ScAlP$_2$ (space group No. 156) by GGA-PBE → m$_e$* 0.79 m0
ZnSiO$_3$ (space group No. 12), +3% uniaxial strain along [010] by GGA-PBE → distance from Zn to its farthest first-shell neighbor 2.031 Å, average Poisson strain -0.572 %
CoNiAl$_2$ (space group No. 10), -1.5% biaxial strain in the (010) plane by MACE-MPA-0 (machine-learned potential) → atomic volume 12.1 Å³/atom
ordered Hf$_{0.5}$Ti$_{0.5}$Mo (space group No. 10), at 4.5 GPa by r²SCAN → mean density of states in a window of roughly ±0.2 eV centred on E$_F$ 1.009 states/eV per atom
WMoS$_2$Se$_2$ (space group No. 187), +2% uniaxial strain along [1-100] by PET-OMat-S+D3(BJ) (machine-learned potential) (remark: without LO-TO splitting) → highest Γ-point phonon frequency 417 cm^-1
AgAsO$_3$ (space group No. 15), on the lattice of AgVO3 by GGA-PBE → calculated direct gap E$_g$,dir 0.456 eV
PtCu$_4$ (space group No. 166) by LDA (VWN) → mean density of states in a window of roughly ±0.2 eV centred on E$_F$ 0.338 states/eV per atom
RhCo (space group R-3m), +2% uniaxial strain along [11-20] by GGA-PBE → c-axis length 12.70 Å, calculated density 10.33 g cm⁻³, average nearest-neighbor distance 2.616 Å, d$_{min}$(Rh–first shell) 2.616 Å, distance from Rh to its farthest first-shell neighbor 2.701 Å, average Poisson strain -0.525 %
ordered Ta$_{0.5}$Nb$_{0.5}$C (space group No. 25), on the lattice of TaNbN2 by GGA-PBEsol → mean density of states in a window of roughly ±0.2 eV centred on E$_F$ 0.711 states/eV per atom, average band velocity magnitude at E$_F$ 4.022 10⁵ m/s
AuCu$_2$ (space group No. 139) by BLYP → calculated band gap E$_g$ 0.00 eV
FeCu (space group No. 141) by GGA-PBE → Drude ħω_p (c-axis component) 6.060 eV, orientation-averaged ρλ product 8.117 10⁻¹⁶ Ω m², bulk resistivity × MFP, basal plane 9.545 10⁻¹⁶ Ω m², ρ$_0$ × λ (∥ c) 6.248 10⁻¹⁶ Ω m²
TiO$_2$-II, at 6 GPa by r²SCAN (remark: doubtful) → m$_e$* 2.10 m0 [measured: TiO2 (anatase, I41/amd) at ambient pressure: electron mass = 1 m_e (smallest effective mass, slightly oxygen-deficient)]
MgAs$_2$O$_6$ (space group No. 113) by PBE0@PBE → calculated direct gap E$_g$,dir 2.492 eV
AuAgMg$_2$ (space group No. 225) by MACE-MPA-0 (machine-learned potential) (remark: without LO-TO splitting) → highest Γ-point phonon frequency 227 cm^-1
Ga$_2$AlN$_2$As (space group No. 156) by GGA-PBEsol → mean density of states in a window of roughly ±0.4 eV centred on E$_F$ 0.126 states/eV per atom
Cu2Se (space group Pn-3m), at 3 GPa by GGA-PBEsol (remark: doubtful) → hole effective mass m$_h$* harmonically averaged over directions 0.603 m0 [measured: Cu2Se (phase not stated) at ambient pressure: hole mass = 0.5 m_e (300 K, approximate)]
tetragonal perovskite KNbO$_3$, +1.5% biaxial strain in the (001) plane by GW (G0W0 from PBE) → calculated band gap E$_g$ 2.53 eV
TiSiC$_2$ (space group No. 160), +1.6% uniaxial strain along [0001], other dimensions held by r2SCAN+D3(BJ)-ATM (remark: without LO-TO splitting) → highest Γ-point phonon frequency 751 cm^-1
CoNiGeSi (space group P21), +1.5% biaxial strain in the (010) plane by GGA-PBEsol → mean density of states in a window of roughly ±0.2 eV centred on E$_F$ 0.456 states/eV per atom, E(ε) − E(0) 4.515 meV per atom, average in-plane stress (σ$_{xx}$ + σ$_{yy}$)/2 (tensile > 0) 4.174 GPa
hcp Ti, at 16 GPa by GGA-PBEsol → atomic volume 14.9 Å³/atom [measured: Ti (P63/mmc) at ambient pressure: volume = 17.66 Å³/atom (diffraction)]
HfZrSe2Te2, sheet, -1% uniaxial strain along a shortest lattice vector by GGA-PBE → in-plane strain perpendicular to the loading direction 0.206 %
FeCoS$_2$ (space group No. 166) by PET-OMat-S (machine-learned potential) → heat of formation -0.12 eV atom⁻¹
ordered InP$_{0.2}$As$_{0.8}$ (space group No. 160) by PET-MAD-S 1.6 (machine-learned potential) (remark: without LO-TO splitting) → highest Γ-point phonon frequency 312 cm^-1
SrPbRu$_2$O$_6$ (space group No. 121) by SevenNet-l3i5 (machine-learned potential) → atomic volume 12.6 Å³/atom